tungsten molybdenum silicide (W2MoSi6) (C222), +1.5% [100] uniaxial strain / DFT-PBE / V/N: 14 Å3/atom
barium zirconium titanium oxide (Ba2ZrTiO6) (P4/mmm), +2% biaxial strain parallel to (100) / DFT-PBEsol / V/N: 14 Å3/atom
wurtzite SiGe / PET-OMat-S (machine-learned potential) / V/N: 22 Å3/atom
Cd2ZnSeTe2 (P3m1), -0.75% biaxial strain in the (0001) plane / PET-OMAD-S (machine-learned potential) / V/N: 30 Å3/atom
titanium niobium carbide (TiNbC2) (R-3m) / PET-OMAD-S (machine-learned potential) / V/N: 10 Å3/atom
scandium indium nitride (ScInN2) (R-3m) / DFT (r2SCAN) / V/N: 12 Å3/atom
strontium copper oxide (SrCu2O3) (Cmmm) / PET-MAD-S 1.6 (machine-learned potential) / V/N: 13 Å3/atom
V2FeAu (P4/mmm), at 8 GPa / PET-OMat-S (machine-learned potential) / V/N: 13 Å3/atom
LiInOTe (Pmm2), -0.75% biaxial strain parallel to (001) / DFT (r2SCAN) (remark: doubtful: it relaxed to a cell whose proportions differ from the given one's by over 8%) / V/N: 21 Å3/atom
bcc Au / DFT-PBEsol / V/N: 17 Å3/atom [experimental value: Au (Fm-3m): volume = 16.96 Å³/atom (diffraction)]
rock-salt BaS (Fm-3m) / DFT-PBE / V/N: 34 Å3/atom [experimental value: volume = 32.58 Å³/atom (diffraction)]
Ni3AgIn6 intermetallic (P3m1), -1.2% biaxial strain parallel to (11-20) / PET-MAD-S 1.6 (machine-learned potential) / V/N: 18 Å3/atom
Ti3NbN4 (I4/mmm), +0.5% biaxial strain in the (110) plane / CHGNet 0.3.0 (machine-learned potential) / V/N: 10 Å3/atom
lanthanum lead tin oxide (La2PbSnO6) (R-3) / DFT-PBEsol / V/N: 16 Å3/atom
SnGe3Se3Te (Pm), +0.75% [010] uniaxial strain / rev-vdW-DF2 / V/N: 26 Å3/atom
lead zirconium titanium oxide (Pb2ZrTiO6) (Pmm2), -1% biaxial strain parallel to (001) / DFT (r2SCAN) / V/N: 14 Å3/atom
niobium tungsten molybdenum selenide (NbWMo2Se8) (P-6m2), -0.75% [1-100] uniaxial strain / rev-vdW-DF2 / V/N: 21 Å3/atom
ruthenium palladium silicide (RuPdSi4) (P4/mmm) / AM05 / V/N: 15 Å3/atom
Nb / TPSS / V/N: 18 Å3/atom [experimental value: volume = 18.56 Å³/atom (diffraction)]
indium gallium nitride (InGa5N6) (Cm), +0.5% biaxial strain parallel to (001) / DFT-PBEsol / V/N: 12 Å3/atom
gallium aluminum arsenide (Ga2AlAs3) (P3m1), -2.4% biaxial strain parallel to (10-10) / PBE+D4 / V/N: 22 Å3/atom
Mn2Pd3Ag3 (I4mm), +0.75% uniaxial strain along [001] / DFT-PBE / V/N: 16 Å3/atom
Au7Zn (P2/m), -0.75% uniaxial strain along [010] / DFT-PBEsol / V/N: 17 Å3/atom
hafnium titanium selenide (HfTi4Se10) (P-3m1) / PBE+D3(BJ) / V/N: 21 Å3/atom